Computed values

formula; space group; case; method; remark; volume [Å³/atom]; expt.
orthorhombic PtPdGe2; Pmn2_1, no. 31; pressure: 2.5 GPa; PBE; -; 16; -
tetragonal TiNbN2; P4/mmm, no. 123; -; PBEsol; -; 10; -
Sn3C2Ge; P3m1; -; r²SCAN; -; 21; -
orthorhombic SrLuCuS3; Cmcm, no. 63; -1.5% (001) biaxial strain; r²SCAN; -; 21; unstrained SrLuCuS3 (Cmcm): volume 21.15 Å³/atom (298 K, diffraction)
orthorhombic ordered Hf0.25Ti0.75O2; Imm2, no. 44; -; PBE; -; 11; -
Ga2NP; P3m1; -; PBE+D4; -; 16; -
orthorhombic AuAg3; Pmmn, no. 59; -; EAM (force field); -; 17; -
ZrVC2; R-3m; -3.6% uniaxial strain along [11-20]; PW91; -; 11; -
trigonal ordered In0.25Ga0.75Se; P3m1, no. 156; -; PET-MAD-S 1.6+D3(BJ) (machine-learned potential); -; 25; -
orthorhombic Ba2YZn4O8; Cmmm, no. 65; -; PBE; -; 14; -
In2Ga3As5; Imm2; -0.8% biaxial strain in the (001) plane; LDA; -; 24; -
fct FePt; -; -; LAK; -; 14; volume 13.70 Å³/atom (diffraction)
As2RuFeO6; R3m; -; PBEsol; doubtful; 13; -
antiperovskite Sc3InB; -; pressure: 3 GPa; CHGNet 0.3.0 (machine-learned potential); -; 19; Sc3InB (Pm-3m) at ambient pressure: volume 18.96 Å³/atom (diffraction)
wurtzite ZnO; P63mc; -; PBE+D3(BJ); -; 12; volume 11.90 Å³/atom (293 K, diffraction)
trigonal ordered Ge0.125Si0.875C; P3m1, no. 156; +1% [0001] uniaxial strain; PBEsol; -; 11; -
rhombohedral Ti4Cr2AlSn; R-3m, no. 166; -; SevenNet-l3i5 (machine-learned potential); -; 16; -
tetragonal MnFe3; P4/mmm, no. 123; -; PBEsol; -; 11; -
Mg5LaY4; P4/mmm; -1.5% uniaxial strain along [100]; PBE; -; 28; -
orthorhombic Mg2Cu3O5; Imm2, no. 44; -; PBEsol; -; 11; -
rhombohedral ordered Ge1.5Sn1.5N4; R-3m, no. 166; +1% (11-20) biaxial strain; PBEsol; -; 12; -
Pt5Se4; P21/c; -1.5% biaxial strain in the (001) plane; PET-OMat-S (machine-learned potential); -; 19; unstrained Pt5Se4 (P21/c): volume 18.35 Å³/atom (diffraction)
10H-ZnS; -; -1.5% [11-20] uniaxial strain; PBEsol; -; 19; unstrained ZnS (10-layer polytype, P63mc): volume 19.76 Å³/atom (diffraction)
trigonal InGaBAs3; P3m1, no. 156; -; PBEsol; -; 21; -
orthorhombic SnPb3S4; Cmmm, no. 65; -; PBEsol; -; 25; -
orthorhombic HfTa2NbO8; Imm2, no. 44; -1% [010] uniaxial strain; r²SCAN; -; 12; -
tetragonal ordered Hf0.5Zr0.5O2; P-4m2, no. 115; -; PET-OMat-S (machine-learned potential); -; 11; -
Hf4ZrC5; R-3m; -; PBEsol; -; 12; -
orthorhombic SnGeSi4; Imm2, no. 44; -0.75% (001) biaxial strain; PET-OMat-S (machine-learned potential); -; 23; -
cubic Ge3N4; I-43d, no. 220; -; PBEsol; -; 11; -
Zn2SeTe; R3m; -; LDA; -; 25; -
Sc4Se3Te3; P2/m; -; LDA; -; 25; -